| compound | symmetry | system | method | remark | top zone-centre optical mode [1/cm] | expt. |
|---|---|---|---|---|---|---|
| cubic perovskite BaZrO3 | - | +0.8% isotropic strain within the (110) plane | GGA-PBE | without LO-TO splitting | 466 | unstrained BaZrO3 (cubic perovskite, Pm-3m): highest zone-centre phonon 516 cm⁻¹ (single crystal, infrared reflectivity with Kramers-Kronig analysis) |
| CdZnSeTe | R3m, rhombohedral | uniaxial strain ∥ [1-100]: +1.5% | Stillinger-Weber (force field) | without LO-TO splitting | 296 | - |
| WMoO6 | P4/mmm, tetragonal | - | PET-OMat-S (machine-learned potential) | without LO-TO splitting | 940 | - |
| Ti2BSn | P63/mmc, hexagonal | - | PET-OMat-S (machine-learned potential) | without LO-TO splitting | 591 | - |
| InGa2As3 | P3m1, trigonal | - | GFN1-xTB (tight binding) | without LO-TO splitting | 246 | - |
| PbSi4C5 | R3m | - | GFN1-xTB (tight binding) | without LO-TO splitting | 867 | - |
| Al2NP | Cm, monoclinic | - | PBEsol+D3 | without LO-TO splitting | 643 | - |
| B2 RhAl | Pm-3m, cubic | - | GGA-PBE | without LO-TO splitting | 288 | - |
| CdZnTe2 | R3m | - | bond-order (force field) | without LO-TO splitting | 226 | - |
| ZrPtGe | F-43m, cubic | - | GGA-PBEsol | without LO-TO splitting | 212 | - |
| MnZnTi2O6 | R3 | - | rigid-ion Morse (force field) | without LO-TO splitting | 790 | - |
| GeSi3 | R3m, rhombohedral | - | GGA-PBEsol | without LO-TO splitting | 491 | Si0.75Ge0.25 (diamond-type random alloy, Fd-3m): highest zone-centre phonon 502 cm⁻¹ (film, 300 K, Raman scattering) |
| WO3 | Pm-3m | -3% uniaxial strain along [110], other dimensions held | MACE-MPA-0 (machine-learned potential) | without LO-TO splitting | 665 | - |
| PtGe | P213, cubic | - | GGA-PBEsol | without LO-TO splitting | 197 | - |
| HfTi2NiSi4 | Pm, monoclinic | - | PET-OMat-S (machine-learned potential) | without LO-TO splitting | 421 | - |
| Cs2SnF6 | Fm-3m | - | r²SCAN+D3(BJ)-ATM | without LO-TO splitting | 560 | - |